Calculated properties

According to DFT (r2SCAN), monoclinic CuNi7CoCa3 (Cm, No. 8) has an atomic volume of 14.5 Å³/atom.
According to DFT (r2SCAN), monoclinic VHf2NaF11 (C2/m, No. 12) has an atomic volume of 14.3 Å³/atom. Experiment gives VHf2NaF11 (C2/m) a volume of 14.25 Å³/atom (diffraction).
According to DFT (r2SCAN), tetragonal GaTi4As (I422, No. 97) has an atomic volume of 16.1 Å³/atom.
At the DFT (PBE) level, Heusler Pd2TiAl (Fm-3m) shows an atomic volume of 15.3 Å³/atom.